chalcopyrite cadmium tin phosphide [I-42d, #122] was studied in hybrid DFT (HSE06), where its calculated largest gap near EF equals 1.167 eV and its calculated HOMO-LUMO gap equals 1.167 eV. In experiments on it, the band gap is 1.23 eV (77 K, direct, A transition, photoluminescence).

Within HSE06+D3(BJ), SnPt3S4Se4 [P-3m1, #164] is found to have a calculated largest gap near EF of 0.912 eV and a calculated HOMO-LUMO gap of 0.912 eV.

Ge-site Ga in Ti2GeO6 [C2/c, #15] (1/4 substitution) was studied in DFT (PBEsol), where its calculated largest gap near EF equals 3.769 eV and its calculated HOMO-LUMO gap equals 0.000 eV.

Ca substituting for Sr in Sr2SnO4 [P42/ncm] (1 in 8) was studied in GW (G0W0@PBEsol), where its calculated largest gap near EF equals 4.646 eV and its calculated HOMO-LUMO gap equals 4.646 eV. Measurements on undoped Sr2SnO4 (Cmce) find an optical gap of 4.6 eV (roughly, at an unstated temperature, by optical absorption).

Within rVV10, the neutral O vacancy in SnZrO3 [R-3, #148] (40-atom supercell) is found to have a calculated largest gap near EF of 1.306 eV and a calculated HOMO-LUMO gap of 0.785 eV.

The neutral Te vacancy (site 1 of 3) in ordered GeSe0.25Te0.75 [Cm, #8] (32-atom supercell) was studied in hybrid DFT (HSE06), where its calculated largest gap near EF equals 0.516 eV and its calculated HOMO-LUMO gap equals 0.516 eV.

A neutral H interstitial in SrSnO3 [P21/m] (30-atom cell) was studied in r2SCAN+rVV10, where its calculated largest gap near EF equals 1.686 eV and its calculated HOMO-LUMO gap equals 0.360 eV. Experiment gives undoped SrSnO3 (Pnma) a band gap of 4.0 eV (approximate value).

As-site N in B4PAsSb2 [Pmm2, #25] (1/8 substitution) was studied in r2SCAN0, where its calculated largest gap near EF equals 1.622 eV and its calculated HOMO-LUMO gap equals 1.622 eV.

Si-site Ga in BeSiSb2 [I-42d, #122] (1/8 substitution) was studied in hybrid DFT (HSE06), where its calculated largest gap near EF equals 0.815 eV and its calculated HOMO-LUMO gap equals 0.000 eV.

Within hybrid DFT (HSE06), orthorhombic copper germanate (remark: not the ground state) is found to have a calculated largest gap near EF of 3.329 eV, a calculated HOMO-LUMO gap of 3.329 eV and a highest spin moment of any atom of 0.775 μ_B. In the lab, it shows a band gap of 3.5 eV (orthorhombic chain germanate, optical absorption).

A neutral P-on-Cu antisite (site 2 of 2) in MgCu2P2O8 [P1, #1] (26-atom supercell) was studied in hybrid DFT (HSE06) (remark: doubtful), where its calculated largest gap near EF equals 2.799 eV.

The neutral Te self-interstitial in ordered ZnSe0.5Te0.5 [P3m1, #156] (36-atom supercell) was studied in PBE0, where its calculated largest gap near EF equals 2.339 eV and its calculated HOMO-LUMO gap equals 2.339 eV. As measured, undoped ZnSe0.5Te0.5 (alloy, F-43m) has a band gap of 2.3 eV.

Within r2SCAN+D3(BJ), Sc2Sb2S3Se3 [R3m, #160] is found to have a calculated largest gap near EF of 1.489 eV and a calculated HOMO-LUMO gap of 1.489 eV.

Within hybrid DFT (HSE06), Cs-site Ba (18-fold site) in Cs2PdBi2 [C2/c, #15] (1/12 substitution) is found to have a calculated largest gap near EF of 0.855 eV and a calculated HOMO-LUMO gap of 0.000 eV.

MoSSe [P3m1] was studied in RS-DDH, where its calculated largest gap near EF equals 0.963 eV and its calculated HOMO-LUMO gap equals 0.963 eV. Experimentally, MoSSe (Janus 1H monolayer, P3m1) has an optical gap of 1.75 eV (monolayer, 77 K, photoluminescence).

RbSO4F [P-1] was studied in DD-r2SCANH, where its calculated largest gap near EF equals 8.677 eV and its calculated HOMO-LUMO gap equals 8.677 eV.